First-principles data

| Formula | Space group | Case | Functional | Result | measured |
|---|---|---|---|---|---|
| cubic Sc₃Al₅O₁₂ | Ia3̄d, no. 230 | temperature: 300 | Boltzmann equation in PBEsol | PBEsol-BTE average phonon linewidth normalized by frequency at 300 K 3.02 % | - |
| orthorhombic HoFe₂Al | Pmma, no. 51 | - | r²SCAN | density 7.42 g/cm³; signed distance to the hull of all other phases (positive above) -7 meV atom⁻¹; DOS at EF 0.47 per eV per atom | - |
| tetragonal Zn₃BeO₄ | I4̄2m, no. 121 | temperature: 300, grain: 20, mass of: Be, mass: 65.4 | Boltzmann equation in r2SCAN, with Be's mass set to 65.4 | orientation-averaged phonon thermal conductivity at 300 K from the Boltzmann transport equation using r²SCAN and a modified mass for one element 26.83 W/m·K; maximum directional κL at 300 K from the r2SCAN phonon Boltzmann transport equation with one element's mass modified 27.80 W/m·K; lowest directional κL at 300 K (r2SCAN, phonon BTE, mass of one element altered) 24.91 W/m·K; r2SCAN-BTE phonon thermal conductivity anisotropy factor (highest/lowest direction) at 300 K after changing the atomic mass of one element 1.12; isotopically pure average lattice thermal conductivity at 300 K (r2SCAN, BTE, one element's mass changed) 28.37 W/m·K; r²SCAN BTE mode-averaged phonon linewidth normalized by frequency at 300 K with mass substitution on one element 1.10 % | - |
| tetragonal Nb₃P(110) | P4₂/n, no. 86 | - | r²SCAN | E_surf 1.99 J/m2 | - |
| cubic MgHg₇Te₈ | F4̄3m, no. 216 | - | r2SCAN+rVV10 | atomic volume 34.6 A^3/atom | - |
| monoclinic SnAsN₃ | P2₁, no. 4 | - | r²SCAN | formation enthalpy 0.45 eV atom⁻¹ | - |
| K2NiF4-type dicalcium silicate | - | - | HSE06 | calculated min. direct gap 6.95 eV | - |
| cubic CdZn₃Se₄ | P4̄3m, no. 215 | - | r²SCAN | calculated band gap 1.57 eV | CdZn3Se4 (alloy, F-43m): band gap 2.46 eV (film, 15 K, photoluminescence) |
| rhombohedral Li₃H₂ | R3̄m, no. 166 | - | r2SCAN+rVV10 | density 0.74 g/cm³; signed distance to the hull of all other phases (positive above) 40 meV atom⁻¹; E_coh 2.25 eV atom⁻¹; DOS at EF 0.09 per eV per atom | - |
| orthorhombic Sc₆Ru₅ | Immm, no. 71 | - | r²SCAN | density 6.62 g/cm³; signed distance to the hull of all other phases (positive above) 68 meV atom⁻¹; E_coh 5.55 eV atom⁻¹; DOS at EF 0.60 per eV per atom | - |
| hexagonal BaAuBi | P6̄m2, no. 187 | - | r2SCAN+rVV10 | magnetic moment 0.00 μB per atom | - |
| monoclinic BiSe₂ (bismuth diselenide) | C2/m, no. 12 | - | r2SCAN+D4 | atomic volume 28.2 A^3/atom | - |